With PBEsol, we obtain for AlNaSi (P4/nmm) (-0.75% uniaxial strain parallel to [001]) a volume per atom of 20 A^3/atom. Experimentally, unstrained AlNaSi (P4/nmm) has a volume of 21.03 Å³/atom (diffraction).

Calculations on a sheet of MoSeTe with MACE-MPA-0 (machine-learned potential) (remark: without LO-TO splitting) yield a highest-frequency Γ mode without LO–TO splitting of 304 1/cm.

Calculations on Li2HOI (Pnma) (under +1.8% shear between [100] and [010]) with RPBE yield a strain energy of 0.095 meV atom⁻¹ and a stress in shear of 0.082 GPa.

With PET-OMAD-S (machine-learned potential), we obtain for GaIn2P3 (I-4m2) (cell parameters taken from In2GaAs3) (remark: without LO-TO splitting) a highest-frequency Γ mode without LO–TO splitting of 294 1/cm.